According to evGW0@r²SCAN, CaZn2PBr3 in Pm has a computed Eg^dir of 3.582 eV.
According to HSE12s+SOC, AlGa2B2P5 in R3m, #160 (at 1.5 GPa) has a computed Eg^dir of 1.957 eV.
At the HSE06 level, CdZn2O3 in P31m, #157 (on the lattice of MgZn2O3) shows a computed Eg^dir of 1.867 eV.
At the TM level, BaSr2ZnSi2O8 in P-3m1 (-0.75% biaxial strain in the (11-20) plane) shows a computed Eg^dir of 4.792 eV.
At the HSE06 level, InGa2AlAs4 in I-4, #82 shows a computed Eg^dir of 1.440 eV.
At the HSE06 level, ZnIn2SnN4 in I-4 (on the lattice of ZnGa2SnN4) shows a computed Eg^dir of 1.331 eV.
At the DSH level, Ba2LaTaO6 in R-3, #148 shows a computed Eg^dir of 6.511 eV.
At the HSE06 level, CaGeO3 in Cmcm shows a computed Eg^dir of 4.567 eV.
According to HSE06, Hg3S2Se in Pmn21 (on the lattice of Cd3S2Se) (remark: doubtful: the cells may be in different spin or electronic states, so their differences needn't come from the stated change) has a computed Eg^dir of 0.172 eV.
According to HISS, MgHg4Te5 in R3m, #160 (on the lattice of CdHg4Te5) has a computed Eg^dir of 0.599 eV.
According to HSE06, MgTe in F-43m (-1% biaxial strain in the (111) plane) has a computed Eg^dir of 3.268 eV. In the lab, unstrained MgTe (F-43m) shows a band gap of 3.5 eV (quoted in the Experimental column of Table 1).
At the HSE06 level, SiSe2 (silicon diselenide) in P6_322, #182 shows a computed Eg^dir of 1.415 eV.
At the N12-SX level, Mg2Zn3S4Se in R3m (on the lattice of Mg2Cd3S4Se) shows a computed Eg^dir of 2.421 eV.
According to r2SCAN, GaAlAs2 in P2/m has a computed Eg^dir of 0.446 eV.
According to M08-SO, Ag2ZrCl6 in R-3, #148 (-2% biaxial strain in the (0001) plane) has a computed Eg^dir of 6.993 eV.
According to DD-r²SCANH, Ba3Lu4O9 in R-3, #148 has a computed Eg^dir of 6.020 eV. Experiment gives Ba3Lu4O9 (R3) a band gap of 5.64 eV (powder, diffuse reflectance).
According to DD-RSH-CAM, AlN (aluminum nitride) has a computed Eg^dir of 6.391 eV. When it is measured, the band gap is 6.23 eV (wurtzite).
According to r2SCAN, NiAs-type barium oxide has a computed Eg^dir of 2.925 eV. Experiment gives BaO (NaCl type, Fm-3m) a smallest direct gap of 3.98 eV (single crystal, 2 K, direct gap at X point).
According to HSE06, CaZn2PCl3 in Pm, #6 has a computed Eg^dir of 2.794 eV.
According to LDA, CsTaO3 (cesium tantalate) in Cmmm, #65 has a computed Eg^dir of 2.252 eV.
According to DD-r²SCANH, Sn2GeSiO8 in C2/m, #12 has a computed Eg^dir of 4.753 eV.
According to GW (G0W0 from HSE06), stannite-type Cu2CdSiTe4 (+2% biaxial strain in the (110) plane) has a computed Eg^dir of 1.077 eV.
At the PBEsol0 level, HgCN2 (mercury(II) cyanamide) in R-3m, #166 shows a computed Eg^dir of 2.984 eV.
At the HSE06 level, Rb2H2Te in C2/c (+1.6% biaxial strain in the (100) plane, other dimensions held) shows a computed Eg^dir of 3.836 eV.
According to evGW0@r²SCAN, AgCuMgSnTe4 in I-4, #82 (-1% uniaxial strain along [001]) has a computed Eg^dir of 0.661 eV.
According to TPSSh, CsKSe in R-3m, #166 has a computed Eg^dir of 3.103 eV.
According to HSE06, B3 magnesium selenide has a computed Eg^dir of 3.636 eV. Experimentally, it has a band gap of 4.05 eV (zinc blende, 300 K).
According to SCAN0, Sc2AlN3 in Immm, #71 (at 4 GPa) has a computed Eg^dir of 3.850 eV.
At the r²SCANh level, Ga2SeS in P3m1, #156 (+1% uniaxial strain along [1-100]) shows a computed Eg^dir of 2.243 eV.
According to DD-r²SCANH, PbMg2S2Se in Cmc2_1, #36 has a computed Eg^dir of 3.368 eV.
According to DSH, Sr3CaN2F2 in R-3m, #166 has a computed Eg^dir of 3.356 eV.
At the SOGGA11-X level, Cd2InPN4 in Pmn21 shows a computed Eg^dir of 3.359 eV.